r²SCAN predicts that ZrSn2N4 in No. 6 has a conduction-band effective mass of 0.26 mₑ.

SevenNet-0 (machine-learned potential) gives ordered In0.5Ga0.5AlO3 in No. 8 (uniaxial strain ε = -1% along [100]) a V/N of 11 Å3/atom.

PBE predicts that ordered Ba1.5Sr0.5OCl2 in No. 8 (remark: doubtful) has a hole effective mass (harmonic mean over directions) of 8.486 mₑ.

MACE-MPA-0 (machine-learned potential) predicts that Ga2AlP2Sb in No. 156 has a G_H of 32.76 GPa, a VRH Young's modulus of 84.92 GPa, a C11 of 114.3 GPa, a C12 of 44.72 GPa, a C13 of 42.71 GPa and a C33 of 138.0 GPa.

PBEsol gives WMo in Cmme (+1.6% biaxial strain in the (001) plane) a first-shell W bond distance (max.) of 2.765 Å and an ε_⊥ (normal to the (001) plane) of -1.467 %.

PBE gives AgCu2Sn in No. 6 (uniaxial strain ε = +1.2% along [001]) (remark: doubtful) an E_strain of 0.152 meV/atom.

PBEsol gives Ag2In in No. 194 a V/N of 18 Å3/atom.

HSE06 predicts that ordered In0.5Al0.5N in No. 160 has a computed E_g^dir of 1.941 eV. In experiments on In0.5Al0.5N (alloy, wurtzite, P63mc), the optical gap is 2.56 eV (film, sputtered on sapphire, degenerate n-type 10^20-10^21 cm-3, Burstein-Moss shifted).

PET-OMAD-S+D3(BJ) (machine-learned potential) predicts that Al2PSb in P3m1 (-1.5% uniaxial strain along [11-20], other dimensions held) has an E_strain of 1.823 meV/atom and a tension-positive uniaxial stress of -1.642 GPa.

r²SCAN gives MgCu2-type SrAl2 a DOS near E_F (about ±0.2 eV) of 0.442 states/eV per atom, a G_H of 41.04 GPa, a VRH Young's modulus of 97.30 GPa, a C11 of 104.2 GPa, a C12 of 25.24 GPa and a C44 of 42.09 GPa.

r²SCAN+SOC predicts that vacancy-ordered double perovskite Cs2SnCl6 in No. 225 (remark: without LO-TO splitting) has a highest optical phonon frequency at Γ of 299 cm^-1. Measurements on it find a highest zone-centre phonon of 308 cm⁻¹ (vacancy-ordered double perovskite, powder, Raman spectroscopy).

PET-OMAD-S (machine-learned potential) predicts that WZr2TaSi4 in Pmmm (remark: without LO-TO splitting) has a highest optical phonon frequency at Γ of 371 cm^-1.